DFT results

compound & space group & case & theory & remark & ΔH$_{f}$ [eV/atom] & lab value \\
\hline
Ba$_{2}$CoNiO$_{5}$ & P4/mmm & - & TPSS & doubtful: it includes the strain energy of another functional's geometry & -1.7 & - \\
ordered Ba$_{1.5}$Ca$_{1.5}$Hg$_{2}$ & Amm2 & - & MACE-MPA-0 (machine-learned potential) & - & -0.4 & - \\
InGaS$_{3}$ & R3c & - & r2SCAN & - & -0.7 & - \\
InGa$_{3}$PSb$_{3}$ & Pm & - & vdW-DF-cx & - & -0.1 & - \\
TaPtAs$_{2}$Br$_{2}$ & Pm & - & optB88-vdW & doubtful: it includes the strain energy of another functional's geometry & -0.4 & - \\
ZrSnSSe$_{3}$ & Cm & - & PET-MAD-S 1.6+D3(BJ) (machine-learned potential) & - & -1.0 & - \\
rh-diindium trioxide & - & - & PBE & - & -1.6 & formation enthalpy -925.92 kJ/mol (α, 298 K) \\
Ta$_{2}$HfNbCo$_{6}$Ga$_{2}$ & P3m1 & - & MACE-MPA-0 (machine-learned potential) & - & -0.3 & - \\
D023 zirconium trialuminide & - & - & PBEsol & - & -0.5 & formation enthalpy -206 kJ/mol (at 298 K, by solution calorimetry) \\
ZrGeSi$_{4}$O$_{12}$ & C222 & - & PBEsol & - & -2.7 & - \\
In2B & Pnnm & - & RPBE+D3 & doubtful: it includes the strain energy of another functional's geometry & 0.6 & - \\
Ga$_{3}$As$_{2}$Sb & I$\bar{4}$m2 & - & PBEsol & - & -0.2 & - \\
CsPbBrCl$_{2}$ & P4/mmm & - & LDA & - & -1.6 & - \\
Bi3SbSe3Te3 & Cm & - & PBE+D3 & - & -0.3 & - \\
epsilon-molybdic anhydride & - & - & WC & doubtful: it includes the strain energy of another functional's geometry & -1.9 & MoO3 (Pnma): formation enthalpy -756 kJ/mol (298 K) \\
CuAgAl$_{2}$S$_{4}$ & I$\bar{4}$ & - & PBE & - & -0.8 & - \\
Ti$_{3}$Co$_{2}$PdGe$_{3}$ & Amm2 & - & SevenNet-0 (machine-learned potential) & - & -0.7 & - \\
Sb$_{2}$Se$_{2}$Te & R3m & sheet, 1 layer & r²SCAN+D3(BJ) & doubtful: it includes the strain energy of another functional's geometry & -0.2 & - \\
K$_{4}$AgAuSbAs & Cm & - & PBEsol & - & -0.4 & - \\
Pt$_{3}$NiSi$_{4}$ & Cmc2$_{1}$ & - & r2SCAN & doubtful: it includes the strain energy of another functional's geometry & -0.6 & - \\
ScYO$_{3}$ & Cm & - & r²SCAN+D3(BJ) & doubtful: it includes the strain energy of another functional's geometry & -3.8 & - \\
Na$_{2}$ZrMoO$_{6}$ & R3 & - & PBE & - & -2.4 & - \\
Zn$_{2}$Ge$_{2}$AsP$_{3}$ & C2 & - & r²SCAN+D3(BJ) & - & -0.3 & - \\
Sc$_{3}$InGa$_{2}$N$_{6}$ & R3 & - & MACE-MPA-0 (machine-learned potential) & - & -1.0 & - \\